Simulation summary

- CaFe₂Pt(010) surface in #63: r2SCAN surface energy γ 0.57 J/m2
- Al₂Fe₄TaTi in #123, H in an interstitial position (Hᵢ): r2SCAN E_bind (single H interstitial) 0.15 eV, relaxation volume of one H interstitial 2.3 Å^3, change in total cell magnetisation on addition of one hydrogen atom -1.1 μ_B, decrease in total magnetic moment on adding one H atom 1.10 μ_B
- BeHgO₂ in #2: r2SCAN+rVV10 volume per atom 12.7 Å³/atom
- ZrNi4Si2 in P42/mnm, (111) surface, no spin: r2SCAN WF 4.19 eV
- Ba5In3HfTa3O18 in P2/m: r2SCAN D_calc 7.94 g/cc, energy relative to competing phases 31 meV atom⁻¹, cohesion energy 6.29 eV per atom
- Al₂Au₁₄Ni₄₃(0001) surface in #147, slab: large: learned potential, on a structure that it relaxed and DFT didn't machine-learning force field (MLFF) adsorption energy ΔE_ads of O at a geometry relaxed only with the MLFF 3.15 eV, E_ads of OOH (MLIP energy and geometry, no DFT relaxation) 4.83 eV, machine-learning force field (MLFF) ΔE_ads(O) − ΔE_ads(OOH) after MLFF relaxation with no DFT refinement -1.69 eV
- GaIr₃La₂ in #166: r2SCAN E_f -0.80 eV per atom
- Ca₂O₁₂ReTlW₂ in #15: r2SCAN Wulff-averaged surface energy 0.22 J/m2, surface area fraction of the dominant form on the equilibrium crystal shape 70 %, equilibrium morphology flatness 4.12, elongation of the Wulff shape 1.38, formation energy ΔEf for a 5 nm crystallite -2.411 eV per atom
- strontium peroxide (SrO₂) in #15: r2SCAN volume per atom 14.6 Å³/atom [experiment: SrO2 (I4/mmm): volume = 13.76 Å³/atom (diffraction)]
- LiBSe2 in P-4m2: r2SCAN+rVV10 E_f -0.54 eV per atom
- cubic barium zirconate: HSE06 E_f -3.42 eV per atom [experiment: formation enthalpy = -1780 kJ/mol, or -3.689 eV/atom (298 K, Barin's thermochemical tables)]
- magnesium aluminate spinel in #227: r2SCAN D_calc 3.58 g/cc, cohesion energy 6.15 eV per atom [experiment: density = 3.55 g/cm³ (spinel, given as specific gravity), cohesive energy = 6.101 eV per atom]
- O₁₄Sn₉ in #13: HSE06 calculated minimum direct band gap 0.91 eV
- nickel germanide (NiGe) in #63, (010) face, sites: 2: the study of adsorption in the RPA (on RPBE's orbitals and structures) RPA site energy difference for adsorbed H (atop minus most favorable other site) 0.00 eV, RPA energy of atop CO relative to its most stable non-atop site -0.46 eV
- Cs₄Cu₂Ga₂Li₄S₃Se₅(001) surface in #1: r2SCAN (remark: may be polar) surface energy γ 0.87 J/m2
- Be₂SiTa₃ in #63, face: (0 1 0): r2SCAN surface energy of the most stable (010) termination 2.70 J/m2, Φ_(010) (most stable termination) 4.59 eV